monoclinic Cs3AsO3S in P21/m, monoclinic was studied in r2SCAN+rVV10, where its magnitude of the S quadrupole coupling constant equals 29.8 MHz and its highest S NQR frequency equals 14.9 MHz.
monoclinic Sc6GeSe3S2 in C2/m, monoclinic was studied in DFT (r2SCAN), where its maximum ρλ over the transport axes equals 24.0 ×10⁻¹⁶ Ω m².
tetragonal Fr2SbI5 in I4mm, tetragonal was studied in r2SCAN+rVV10, where its principal component of the electric field gradient at the francium site equals 4.86 ×10²¹ V/m², its ηQ(Fr) equals 0.59, its principal component of the electric field gradient at the antimony site equals -9.37 ×10²¹ V/m², its ηQ(Sb) equals 0.00, its magnitude of the Sb quadrupole coupling constant equals 123 MHz and its highest Sb NQR frequency equals 36.9 MHz.
monoclinic YAlTe2 in Pm, monoclinic was studied in r2SCAN+rVV10 shifted to the HSE06 gap, where its refractive index along the b axis at 589 nm equals 2.71, its index of refraction at 3° to the a-axis for a wavelength of 589 nm equals 4.06 and its principal refractive index at 589 nm (axis nearly normal to the ab plane) equals 4.46.
tetragonal Mg8InGa5 in I-4, tetragonal was studied in DFT (r2SCAN), where its number of 4p electrons per gallium atom in filled states equals 3.0 and its band center ε_4p − EF of occupied Ga states equals -2.49 eV.
Within DFT (r2SCAN), tetragonal PtAuAl4 in P4/mmm, tetragonal is found to have an ε2^inter(3 eV) of 2.3 and an ε2^inter(5 eV) of 7.1.
Within DFT (r2SCAN), LaScAu4In2 in R-3m (remark: metallic, and in good metals electrons carry most of the heat) is found to have a Pugh's ductility index (B/G) of 3.92, a P-wave velocity VP of 3.23 km s⁻¹, a transverse acoustic velocity of 1.41 km s⁻¹, an average speed of sound of 1.59 km s⁻¹, a Debye temp. of 170 K and a minimum lattice thermal conductivity of 0.44 W/(m·K).
monoclinic (NS2)(AsF6) in C2/m, monoclinic was studied in r2SCAN+rVV10, where its electron effective mass equals 2.90 m0.
La3Rh4Pb13 in Pm-3n was studied in DFT (r2SCAN), where its average Bader volume of La equals 24.0 Å^3, its average Bader volume of Rh equals 21.0 Å^3 and its average Bader volume of Pb equals 27.8 Å^3.
Within r2SCAN+rVV10, tetragonal Ba3InS4Cl in I4/mcm, tetragonal is found to have an elastic constant C11 of 68.4 GPa, an elastic constant C12 of 26.3 GPa, an elastic constant C13 of 31.1 GPa, an elastic constant C33 of 82.7 GPa, an elastic constant C44 of 29.7 GPa and an elastic constant C66 of 26.5 GPa.
triclinic Mn2V3W(PO4)6 in P1, triclinic was studied in r2SCAN+U, where its average Bader volume of Mn equals 11.7 Å^3, its average Bader volume of V equals 7.8 Å^3, its average Bader volume of W equals 9.7 Å^3, its average Bader volume of P equals 2.8 Å^3 and its average Bader volume of O equals 15.4 Å^3.
Within DFT (r2SCAN), monoclinic Pd2Ag3 in P21/m, monoclinic is found to have a real dielectric function ε1(633 nm) of -7.9 and an imaginary part of the dielectric function at 633 nm of 16.
Within hybrid DFT (HSE06), tetragonal FrK2TaPo4 in I-42m, tetragonal is found to have a calculated band-gap energy of 1.58 eV.
Within DFT (r2SCAN), tetragonal GdTc2P2 in I4/mmm, tetragonal is found to have a wavelength at the reflectance minimum of 740 nm and a reflectivity at the dip of 41 %.
YNbNi2Sn2 in Pmn21 was studied in DFT (r2SCAN), where its minimum Nb–Ni interatomic distance equals 2.42 Å, its minimum Ni–Sn interatomic distance equals 2.53 Å and its minimum Y–Ni interatomic distance equals 2.72 Å.
Within DFT (r2SCAN), cubic Ba2ScRhO6 in Fm-3m, cubic is found to have a real dielectric function ε1(633 nm) of 1.5 and an imaginary part of the dielectric function at 633 nm of 4.6.
LiHgOCl in Pmma was studied in r2SCAN+rVV10, where its in-plane electron mass equals 0.63 m0, its electron density-of-states effective mass equals 0.61 m0, its effective density of states in the conduction band at 300 K equals 1.2e+19 cm^-3, its energy distance from the lowest conduction band to the next equals 1.34 eV, its valence-band hole effective mass equals 1.3 m0 and its in-plane hole mass equals 0.86 m0.
Within DFT (r2SCAN), Y6Pd5Au in Immm is found to have a ΔEf of -0.89 eV/atom.
Within DFT (r2SCAN), Li2BaIn2Sn2 in R-3m is found to have a reflectivity for light of wavelength 450 nm of 55 %, a reflectivity for light of wavelength 550 nm of 51 %, a reflectivity for light of wavelength 633 nm of 55 % and a reflectivity for light of wavelength 650 nm of 55 %.
Within DFT (r2SCAN), cubic Ru in Fm-3m, cubic is found to have a ΔEf of 0.12 eV/atom.
Within r2SCAN+rVV10, triclinic C18H11ClN2S in P-1, triclinic is found to have an energy separation between the two highest valence bands of 0.05 eV.
Within hybrid DFT (HSE06), monoclinic RbSc2Br6 in C2/m, monoclinic is found to have a max. abs. magnetic moment per Sc atom (within atomic spheres) of 0.33 μ_B.
CeLu3Ru3 in R3m was studied in DFT (r2SCAN), where its ε2^inter(3 eV) equals 18 and its ε2^inter(5 eV) equals 8.7.
Within r2SCAN+rVV10, monoclinic Cs2MgCd2Te4 in C2/m, monoclinic is found to have a magnitude of the Mg quadrupole coupling constant of 11.0 MHz, a highest Mg NQR frequency of 3.28 MHz, a principal component of the electric field gradient at the cadmium site of -5.06 ×10²¹ V/m² and a ηQ(Cd) of 0.26.
Within r2SCAN+rVV10, monoclinic CsNp2Se6 in C2/m, monoclinic is found to have a modulus of the Np atomic spin moment with SO coupling of 3.27 μ_B and a total spin mag. moment incl. SO coupling of 6.75 μB per formula unit.
Within DFT (r2SCAN), rhombohedral Sr3Ca2Al9 in R-3m, rhombohedral is found to have an average Bader charge of Sr of 1.24 e, an average Bader charge of Ca of 1.29 e and an average Bader charge of Al of -0.70 e.
Within DFT (r2SCAN), Na2PbRu3O8 in R3m is found to have a cell volume per atom of 13.0 A^3/atom.
tetragonal Cd2SeS in P-4m2, tetragonal was studied in r2SCAN+rVV10 shifted to the HSE06 gap, where its ordinary refractive index at 589 nm equals 2.62 and its real part of the refractive index for E ∥ c at 589 nm equals 2.65. In the lab, Cd2SeS (alloy, P63mc) shows a refractive index of 2.35 (film, transmission).
monoclinic Ba2LaRuO6 in C2/m, monoclinic was studied in DFT (r2SCAN), where its minimum Ru–O interatomic distance equals 1.96 Å, its minimum La–O interatomic distance equals 2.35 Å and its minimum Ba–O interatomic distance equals 2.76 Å.
ilmenite CdTiO3 was studied in DFT (r2SCAN), where its average Bader charge of Cd equals 1.36 e, its average Bader charge of Ti equals 2.32 e and its average Bader charge of O equals -1.23 e.
Zr2Rh5ZnB2 in P4/mbm was studied in DFT (r2SCAN), where its ε2^inter(0.5 eV) equals 43, its ε2^inter(0.75 eV) equals 39, its ε2^inter(1 eV) equals 36, its ε2^inter(1.25 eV) equals 36, its ε2^inter(1.5 eV) equals 33 and its ε2^inter(2 eV) equals 23.
rhombohedral Ba3Mo2O6N2 in R-3m, rhombohedral was studied in DFT (r2SCAN), where its electron effective mass equals 1.50 m0.